DFT results

According to revTPSS, Ta$_2$Rh$_5$Ge (space group Pbam) has a formation enthalpy of -0.62 eV atom⁻¹. According to r2SCANh, Cd7Ga8SnP8S8 (space group P1) has a formation enthalpy of -0.59 eV atom⁻¹. At the r2SCAN level, double perovskite Sr$_2$ErTaO$_6$ shows a formation enthalpy of -3.50 eV atom⁻¹. According to r2SCAN, Ba$_3$Fe$_2$O$_6$ (space group P2$_1$/c) has a formation enthalpy of -2.40 eV atom⁻¹. At the r2SCAN level, Fe$_3$Co$_4$Ge (space group P4/mmm) shows a formation enthalpy of -0.21 eV atom⁻¹. At the r2SCAN level, Hg$_2$GeO$_4$ (space group Pnma) shows a formation enthalpy of -0.91 eV atom⁻¹. At the r2SCAN level, Sc$_{11}$Cu$_4$In$_9$ (space group Cmmm) shows a formation enthalpy of -0.49 eV atom⁻¹. According to r2SCAN+rVV10, GaSiO$_3$ (space group P2$_1$) has a formation enthalpy of -2.44 eV atom⁻¹. At the r2SCAN level, Ca$_3$Ni$_4$B$_4$N$_3$ (space group I4/mmm) shows a formation enthalpy of -0.88 eV atom⁻¹. According to r2SCAN+rVV10, Ce$_3$GeTe$_2$ (space group C2/m) has a formation enthalpy of -1.50 eV atom⁻¹. At the r2SCAN level, SrTi$_2$O$_5$ (space group Cmcm) shows a formation enthalpy of -3.34 eV atom⁻¹. At the r2SCAN+rVV10 level, BaBS$_3$ (space group P2$_1$/c) shows a formation enthalpy of -1.25 eV atom⁻¹. According to r2SCAN+rVV10, Fe$_3$Pd$_8$ (space group C2/m) has a formation enthalpy of -0.15 eV atom⁻¹. At the r2SCAN+rVV10 level, Y$_4$GeTe$_4$ (space group C2/m) shows a formation enthalpy of -1.58 eV atom⁻¹. At the r2SCAN level, Al$_7$Ta$_{16}$AsO$_{48}$ (space group Fmmm) (no spin) shows a formation enthalpy of -2.97 eV atom⁻¹. At the HSE06+D3 level, YZnAsO (space group P4/nmm) shows a formation enthalpy of -2.03 eV atom⁻¹. At the PBE0 level, SrMgHf7O16 (space group P1) (no spin) shows a formation enthalpy of -3.49 eV atom⁻¹. According to r2SCAN+U, tetragonal spinel trimanganese tetroxide has a formation enthalpy of -2.06 eV atom⁻¹. Experiment gives it a formation enthalpy of -1386.6 kJ/mol (298 K). According to r2SCAN, Ti$_6$Ge$_5$ (space group Ibam) has a formation enthalpy of -0.71 eV atom⁻¹. Experiment gives it a formation enthalpy of -772 kJ/mol (give or take 0.052, by the third law with an estimated entropy, at 298 K, by Knudsen effusion mass spectrometry). According to r2SCAN, Sc6Os7Al16 (space group Fm-3m) has a formation enthalpy of -0.66 eV atom⁻¹. According to r2SCAN, C14 WFe$_2$ has a formation enthalpy of 0.13 eV atom⁻¹. According to rev-vdW-DF2, TaTe$_5$ (space group Cmcm) has a formation enthalpy of -0.14 eV atom⁻¹. According to r2SCAN, KLaSiS4 (space group P21) has a formation enthalpy of -1.71 eV atom⁻¹. At the r2SCAN level, CaZn$_4$ (space group I4/mmm) shows a formation enthalpy of -0.26 eV atom⁻¹.